DFT results

Q: What does r2SCAN+D3(BJ) give for W$_2$SSe$_3$ in C2/m?
A: The volume is 19.9 Å³ per atom.

Q: What does DFT-r2SCAN give for MnZn in Pm-3m (remark: not the ground state; doubtful; without LO-TO splitting)?
A: The top optical phonon is 218 cm⁻¹.

Q: What does r2SCAN+rVV10 give for MnZnS$_2$ in Cm (biaxial ε$_∥$ = -0.5%, (001) plane)?
A: The largest spin moment on one atom is 4.074 μB.

Q: What does DFT-PBE give for InGaN$_2$ in Cm?
A: The computed band gap is 0.47 eV.
Experiment gives In0.5Ga0.5N (alloy, wurtzite, P63mc) a band gap of 1.75 eV (film, 295 K, optical absorption).

Task: estimate the DFT-PBE result for TiV2NbO8 in C2/m.
Answer: volume 10.8 Å³ per atom

Q: What does DFT-PBEsol give for Ba$_3$Sr$_3$Ge$_2$S$_2$ in P-4m2 (lattice fixed to that of Ba$_3$Sr$_3$Pb$_2$S$_2$)?
A: The computed band gap is 0.00 eV.

Task: estimate the DFT-r2SCAN result for Ge$_4$S$_2$SeTe in Pmmm.
Answer: computed band gap 0.00 eV

Task: estimate the DFT-r2SCAN result for NiAs-type AlP (remark: without LO-TO splitting).
Answer: top optical phonon 456 cm⁻¹

Q: What does PBE+D3 give for trigonal Te in P3121?
A: The volume is 33.1 Å³ per atom.
When Te (P3121) is measured, the volume is 34.00 Å³/atom (diffraction).

Task: estimate the PBE0@PBE result for a freestanding sheet of WO$_2$.
Answer: computed band gap 2.76 eV

Task: estimate the DFT-PBE result for AuInTe$_2$ in P3m1.
Answer: volume 35.3 Å³ per atom

Task: estimate the DFT-PBEsol result for a freestanding sheet of CdBi$_2$Se$_4$.
Answer: mean distance to the nearest neighbour 2.823 Å, height between the outermost atoms 10.05 Å, lattice constant a 4.099 Å and mean distance from the Cd site to its 6 nearest neighbours 2.811 Å